Ir2Rh (#71); GGA-PBEsol; volume 13.9 A^3/atom
CrB-type YGe (#63), +1.6% biaxial strain in the (001) plane; GGA-PBEsol; volume 22.5 A^3/atom
L12 Mn3Ge, +2% biaxial strain in the (001) plane; LAK; volume 16.2 A^3/atom
Cd2GeSiSb4 (#82); HSE; volume 30.9 A^3/atom
BaCaAg2Te2F2 (P4mm); GGA-PBEsol; volume 22.0 A^3/atom
Mg8SeSTe6 (#6), -2% uniaxial strain along [010]; PET-MAD-S 1.6+D3(BJ) (machine-learned potential); volume 30.4 A^3/atom
Be2SnGeP4 (#82), -0.5% biaxial strain in the (001) plane; PET-OMat-S+D3(BJ) (machine-learned potential); volume 18.1 A^3/atom
post-perovskite MgGeO3 (#63), -1% biaxial strain in the (010) plane; rigid-ion Morse (force field); volume 9.3 A^3/atom [experiment: unstrained MgGeO3 (C2/c): volume 10.88 Å³/atom (293 K, diffraction)]
trirutile MgBi2O6, +2% uniaxial strain along [001]; GGA-PBEsol; volume 12.9 A^3/atom
CoPd5 (#189); r²SCAN (remark: doubtful: the run may have ended in a false, metastable or unconverged electronic or spin state); volume 14.5 A^3/atom
RbKAuAs (P21/m); r²SCAN; volume 31.2 A^3/atom
CdSnSiO5 (#15), at 8 GPa; r²SCAN+D3(BJ)-ATM; volume 11.4 A^3/atom